Computed values

Sr3Nb6F20 (P-3m1) by DFT-r2SCAN -> bulk modulus 41 GPa
h-magnesium oxide by DFT-r2SCAN -> cell volume per atom 11 Å^3/atom; vs observed: MgO (Fm-3m): volume 9.34 Å³/atom (296 K, diffraction)
ordered Hf0.5Ti0.5N (P4/mmm) by DFT-r2SCAN -> shear modulus G 182 GPa, Young's modulus E 451 GPa
(N2O)(CF4)2(PF5)5 (R3m) by DD-r²SCANH -> DD-r2SCANH minimum direct gap minus fundamental gap 0.02 eV
calcite-type scandium borate by DFT-PBEsol -> bulk modulus 172 GPa; vs observed: bulk modulus 166 GPa (synchrotron powder XRD in a diamond anvil cell at room temperature)
ZrWTeO8 (C2) by DFT-r2SCAN -> bulk modulus 82 GPa
Ca3Sc2Si3O12 (Ia-3d) by a calculation of Ce³⁺'s light (r²SCAN+U ΔSCF and a learned potential's force constants) -> bandwidth of each component of the Ce³⁺ emission doublet at 300 K 250 meV
Zr3AsN3 (P-31m) by DFT-r2SCAN -> bulk modulus 139 GPa
Na2AlO2 (R-3m) by DFT-r2SCAN -> volumetric mass density 2.79 g/cm3, E_hull (compound itself excluded from the hull) 150 meV per atom, cohesive energy 4.39 eV atom⁻¹, DOS at the Fermi level 0.07 per eV per atom
silicon diselenide (Ibam) by HSE06+D3 -> calculated E_gap 2.5 eV; vs observed: SiSe2 (phase not stated): band gap 2.4 eV
LaY2IrN (Cmcm) by DFT-r2SCAN -> magnetic moment 0.0 μB per atom
HfGe2N4 (P-3m1) by DFT-r2SCAN -> enthalpy of formation -0.7 eV atom⁻¹